First-principles data

HSE06 predicts that the (100) surface of Zn3Sb2 (P-1) (8.4 Å film) has a calculated lowest direct bandgap of 1.033 eV.
TASK gives PH4Br (P4/nmm) a calculated lowest direct bandgap of 5.741 eV.
LDA predicts that InS (R-3m) has a calculated lowest direct bandgap of 0.642 eV. Experimentally, InS (Pnnm) has a smallest direct gap of 2.44 eV (single crystal, 300 K, optical measurements).
HLE16 predicts that the (010) surface of KZrSe2F (P21/m) (5.7 Å film) has a calculated lowest direct bandgap of 0.824 eV.
HSE06 gives Ag2HgGeS2Se2 (Fmm2) a calculated lowest direct bandgap of 0.820 eV.
sX-LDA predicts that the (10-10) surface plane of Ca3STe2 (P63/mmc) (11.0 Å film) (remark: doubtful: the cells may differ in a second way, such as a distortion that only some of them made, so their differences needn't come from the stated change) has a calculated lowest direct bandgap of 0.704 eV.
r²SCAN-L gives half-Heusler ZrNiGe a calculated lowest direct bandgap of 1.163 eV.
HSE12s gives the (010) surface plane of CaNb2O6 (C2/m) (3.8 Å film) a calculated lowest direct bandgap of 5.146 eV.
HSE06 predicts that a film with its surfaces parallel to the (001) planes of Tl2ZrBr6 (about 12 Å thick (on the ordered crystal's own axes)) has a calculated lowest direct bandgap of 3.593 eV.
r2SCAN predicts that the (100) surface plane of Li2BaAs2 (I4/mmm) (9.0 Å film) has a calculated lowest direct bandgap of 0.602 eV.
HSE12s gives the (100) surface plane of Ag2AlBO4 (I-4) (4.8 Å film) a calculated lowest direct bandgap of 3.671 eV.
HSE06 predicts that the (101) surface of LaAgF4 (P4/mmm) (9.9 Å film) has a calculated lowest direct bandgap of 4.837 eV.
HSE12 predicts that the (001) surface plane of LaBiO4 (C2/c) (4.1 Å film) has a calculated lowest direct bandgap of 2.991 eV.
HISS gives the (001) surface plane of RhNbO4 (P2/c) (5.1 Å film) a calculated lowest direct bandgap of 3.272 eV.
HISS gives the (11-20) surface plane of Ga4BAs3Sb2 (R3m) (4.0 Å film) a calculated lowest direct bandgap of 2.392 eV.
HSE06 predicts that the (100) surface plane of RbNaO (P4/nmm) (6.1 Å film) has a calculated lowest direct bandgap of 1.806 eV.